## rhombohedral Mo2VTaO11 (R3m, rhombohedral)
GGA-PBE results
remark: doubtful
hole mass (harmonic mean over directions): 2.593 m_e

## monoclinic ZnFe6Si (P2/m, monoclinic), +0.8% uniaxial deformation along [100]
GGA-PBE results
longest distance from Zn to its first shell of neighbours: 3.041 Å
mean transverse strain: -0.159 %

## TiCrS4 (P-6m2)
rVV10 results
remark: doubtful
density: 3.474 g/cm³
mean distance to the nearest neighbour: 2.389 Å
lattice constant a: 3.228 Å
lattice constant c: 12.08 Å
mean distance from the Ti site to its 6 nearest neighbours: 2.422 Å

## 2H-WSSe (P63mc), +2% biaxial strain in the (0001) plane
GFN1-xTB (tight binding) results
volume: 18.4 Å³/atom

## orthorhombic Cu4Au3 (Imm2, orthorhombic)
EAM (force field) results
remark: doubtful: it relaxed to a cell whose proportions differ from the given one's by over 8%
shear modulus (Hill average): 42.30 GPa
Young's modulus (Hill average): 118.4 GPa
Poisson's ratio (Hill average): 0.400
longitudinal speed of sound in a polycrystal: 4.164 km/s
transverse speed of sound in a polycrystal: 1.702 km/s
elastic Debye temperature: 239.6 K

## trigonal RuTa4S8 (P-3m1, trigonal), +3% (0001) biaxial strain, out-of-plane dimension fixed
LDA (VWN) results
density of states within about 0.4 eV of the Fermi level: 0.487 states/eV per atom

## tetragonal TlNi2Se2 (I4/mmm, tetragonal)
WC results
volume: 19.1 Å³/atom
measured: volume 20.04 Å³/atom (diffraction)

## tetragonal TaNbC2 (P4/mmm, tetragonal)
GGA-PBE results
formation energy: -0.64 eV/atom

## tetragonal Cr2CaBaO6 (P4/mmm, tetragonal), FM ordering
r2SCAN+rVV10 results
density of states within about 0.2 eV of the Fermi level: 0.657 states/eV per atom
spin polarisation near the Fermi level: 100 %
largest spin moment on one atom: 1.999 μB

## Ca2Cd2SbAsI2 (Fmm2), +1.2% shear strain between [001] and [100]
GGA-PBE results
mean distance to the nearest neighbour: 2.799 Å
shortest distance from As to its first shell of neighbours: 2.569 Å
longest distance from As to its first shell of neighbours: 2.863 Å

## In2SeS (R3m)
PBE+D3(BJ) results
elastic constant C13: 14.18 GPa
elastic constant C33: 34.81 GPa
elastic constant C44: 10.48 GPa
Poisson's ratio (Hill average): 0.270

## monoclinic AgAsBr4 (C2/m, monoclinic)
HSE results
theoretical band gap: 2.08 eV

## cubic Cr4MgO8 (F-43m, cubic)
GGA-PBE results
remark: doubtful
formation energy: -2.01 eV/atom

## monoclinic SnNbS2Se2 (Cm, monoclinic)
PBE+D3(BJ) results
density: 5.155 g/cm³
mean distance to the nearest neighbour: 2.541 Å
lattice constant a: 12.52 Å
lattice constant b: 3.548 Å
lattice constant c: 6.522 Å
β of the conventional cell: 105.3 °

## cubic PbLa3 (Pm-3m, cubic)
GGA-PBEsol results
remark: doubtful
mean Fermi velocity: 3.017 10⁵ m/s

## tetragonal Ru2PbBaO6 (P42/mcm, tetragonal)
HSE results
net magnetic moment: 0.40 μB/atom

## PbCuO2, ultrathin sheet
GGA-PBEsol results
remark: doubtful
work function: 3.97 eV

## trigonal Mg2SrAs2 (P-3m1, trigonal)
GGA-PBE results
lattice constant a: 4.443 Å
lattice constant c: 7.447 Å
density: 3.731 g/cm³
mean distance to the nearest neighbour: 2.799 Å

## orthorhombic Sn2Si3Ge5 (Imm2, orthorhombic)
SevenNet-0 (machine-learned potential) results
shear modulus (Hill average): 16.62 GPa
Young's modulus (Hill average): 45.22 GPa
Poisson's ratio (Hill average): 0.360
Vickers hardness (empirical estimate): 2.510 GPa
longitudinal speed of sound in a polycrystal: 4.058 km/s
transverse speed of sound in a polycrystal: 1.898 km/s

## monoclinic GeC (Pm, monoclinic), -1% uniaxial deformation along [100]
GGA-PBE results
lattice constant a: 4.966 Å
lattice constant b: 2.818 Å
lattice constant c: 7.525 Å
density: 5.599 g/cm³
mean distance to the nearest neighbour: 1.826 Å
shortest distance from Ge to its first shell of neighbours: 2.015 Å

## Mn2SiO5 (Cmc21)
PBE+U results
lattice constant a: 14.45 Å
lattice constant b: 4.568 Å
lattice constant c: 5.218 Å

## wurtzite InP (P63mc), +3% uniaxial strain along [0001]
GGA-PBEsol results
remark: without LO-TO splitting
highest zone-center phonon frequency: 315 cm-1
measured: unstrained InP (zincblende, F-43m): highest zone-centre phonon 308.2 cm⁻¹ (4.2 K, quoted from earlier work)

## tetragonal ZrHfO4 (P-4m2, tetragonal), sheared by +3.6% between the [001] and [110] axes
GGA-PBEsol results
energy relative to the unstrained cell: 1.346 meV/atom
shear stress: 1.108 GPa

## monoclinic Sn3Ag11NiSb (Pm, monoclinic)
GGA-PBEsol results
volume: 17.8 Å³/atom